Calculated properties

Cd2 S1 Se1 (space group P4̄m2, no. 115) (uniaxial strain ∥ [001]: -1%) was studied in rev-vdW-DF2, where its volume equals 27.7 Å³/atom.
Within RPBE, BaCd (space group Pm-3m) is found to have a volume of 41.4 Å³/atom.
Within DFT (PBE), zincite (zinc(II) oxide) is found to have a volume of 12.3 Å³/atom. Experimentally, it has a volume of 11.80 Å³/atom (diffraction).
beta-brass (CuZn) was studied in PET-OMat-S (machine-learned potential), where its volume equals 13.0 Å³/atom. Experimentally, CuZn (Pm-3m) has a volume of 12.77 Å³/atom (diffraction).
hexagonal diamond (carbon) was studied in DFT (PBEsol), where its volume equals 5.6 Å³/atom. As measured, it has a volume of 5.56 Å³/atom (diffraction).
Within AM05, CsCl-type ScRu is found to have a volume of 15.9 Å³/atom. In the lab, it shows a volume of 16.43 Å³/atom (diffraction).
Se1 Te1 Zn2 (space group P4̄m2, no. 115) (uniaxial strain ∥ [001]: +1%) was studied in DFT (PBEsol), where its volume equals 25.2 Å³/atom.
Within DFT (PBEsol), CdZnS2 (space group R3m) is found to have a volume of 21.8 Å³/atom.
rock-salt zirconium mononitride was studied in SevenNet-l3i5 (machine-learned potential), where its volume equals 12.3 Å³/atom. In the lab, ZrN (Fm-3m) shows a volume of 11.99 Å³/atom (diffraction).
Within DFT (PBEsol), antifluorite lithium telluride (space group Fm3̄m, no. 225) (uniaxial strain ∥ [111]: +1.2%) is found to have a volume of 22.5 Å³/atom. As measured, unstrained Li2Te (Fm-3m) has a volume of 22.93 Å³/atom (diffraction).
TeO3 (space group R-3c) was studied in PET-MAD-S 1.6 (machine-learned potential), where its volume equals 11.6 Å³/atom. As measured, it has a volume of 11.35 Å³/atom (diffraction).
α-calcium fluoride was studied in PET-OMat-S (machine-learned potential), where its volume equals 14.0 Å³/atom. When it is measured, the volume is 13.58 Å³/atom (diffraction).
normal spinel magnesium aluminum oxide (uniaxial strain ∥ [001]: -3%) was studied in DFT (PBEsol), where its volume equals 9.4 Å³/atom. Experiment gives unstrained MgAl2O4 (Fd-3m) a volume of 9.45 Å³/atom (diffraction).
Within MACE-MPA-0 (machine-learned potential), antifluorite sodium selenide (space group Fm3̄m, no. 225) (at a pressure of 0.5 GPa) is found to have a volume of 26.3 Å³/atom. Experimentally, Na2Se (Fm-3m) at ambient pressure has a volume of 26.31 Å³/atom (diffraction).
Ba1 Zn1 (space group Pm3̄m, no. 221) was studied in DFT (PBEsol), where its volume equals 31.8 Å³/atom.
face-centered cubic metallic rhodium was studied in MEAM (force field), where its volume equals 13.7 Å³/atom. In the lab, it shows a volume of 13.75 Å³/atom (diffraction).
Al1 B1 P2 (space group P4̄m2, no. 115) was studied in DFT (PBE), where its volume equals 16.1 Å³/atom.
Hf1 N3 Ti2 (space group I4/mmm, no. 139) was studied in DFT (r2SCAN), where its volume equals 10.3 Å³/atom.
Within PET-MAD-S 1.6 (machine-learned potential), Ta2NbCN2 (space group P-6m2) is found to have a volume of 11.1 Å³/atom.
Within DFT (r2SCAN), hexagonal niobium diboride (uniaxial strain ∥ [0001]: -1%) is found to have a volume of 9.2 Å³/atom.
Within DFT (PBE), rock-salt calcium selenide ((001) in-plane biaxial strain of +2%) is found to have a volume of 27.4 Å³/atom.
Within TPSS, Li2AuSn (space group F-43m) (at 4 GPa) is found to have a volume of 16.3 Å³/atom. Measurements on Li2AuSn (F-43m) at ambient pressure find a volume of 16.68 Å³/atom (diffraction).
Within PBE+D3, zinc-blende GaSb (space group F-43m) (+0.75% biaxial strain in the (110) plane) is found to have a volume of 29.7 Å³/atom.
Within PBE+D3, GaAl2N3 (space group P3m1) is found to have a volume of 10.9 Å³/atom.